{"compound": "Ca4GeSi3", "space_group": "Pmm2, no. 25", "method": "r2SCAN meta-GGA", "bulk elastic modulus [GPa]": 56}
{"compound": "red copper oxide", "space_group": "C2/m, no. 12", "method": "r²SCAN+U", "bulk elastic modulus [GPa]": 57, "observed": "Cu2O (cuprite, Pn-3m): bulk modulus 110 GPa (300 K, adiabatic)"}
{"compound": "HfTi4C4N", "space_group": "R-3m", "method": "r2SCAN meta-GGA", "bulk elastic modulus [GPa]": 262}
{"compound": "Cd2AlTaO6", "space_group": "R3, no. 146", "method": "r2SCAN meta-GGA", "bulk elastic modulus [GPa]": 170}
{"compound": "Ti3Si2", "space_group": "P4/mbm, no. 127", "method": "r2SCAN meta-GGA", "bulk elastic modulus [GPa]": 153}
{"compound": "MgTe", "space_group": "P-3m1", "method": "r²SCAN+rVV10", "bulk elastic modulus [GPa]": 22}
{"compound": "YScGa3", "space_group": "Cmcm, no. 63", "method": "r2SCAN meta-GGA", "bulk elastic modulus [GPa]": 82}
{"compound": "Mg8Te7S", "space_group": "P-43m, no. 215", "method": "r²SCAN+rVV10", "bulk elastic modulus [GPa]": 41}
{"compound": "Si39C41", "space_group": "P1, no. 1", "method": "r2SCAN meta-GGA", "bulk elastic modulus [GPa]": 230}
{"compound": "Sr7Ag24BeF48", "space_group": "P1, no. 1", "method": "r2SCAN meta-GGA", "bulk elastic modulus [GPa]": 41}
{"compound": "Co7AuAs16O48", "space_group": "P1, no. 1", "method": "r²SCAN+U", "bulk elastic modulus [GPa]": 157}
{"compound": "Mn2GaO6", "space_group": "Pbcn", "method": "r2SCAN meta-GGA", "bulk elastic modulus [GPa]": 219}
{"compound": "rocksalt scandium(III) nitride", "method": "r2SCAN meta-GGA", "bulk elastic modulus [GPa]": 213, "observed": "bulk modulus 221 GPa (powder, synchrotron XRD in a diamond anvil cell to 53.9 GPa)"}
{"compound": "Ti2CBi", "space_group": "R-3m, no. 166", "method": "r²SCAN+rVV10", "bulk elastic modulus [GPa]": 122}
{"compound": "KMgMnAs2", "space_group": "I-4m2", "method": "r2SCAN meta-GGA", "bulk elastic modulus [GPa]": 25}
{"compound": "Ba4ZrO6", "space_group": "R-3c, no. 167", "method": "r2SCAN meta-GGA", "bulk elastic modulus [GPa]": 83}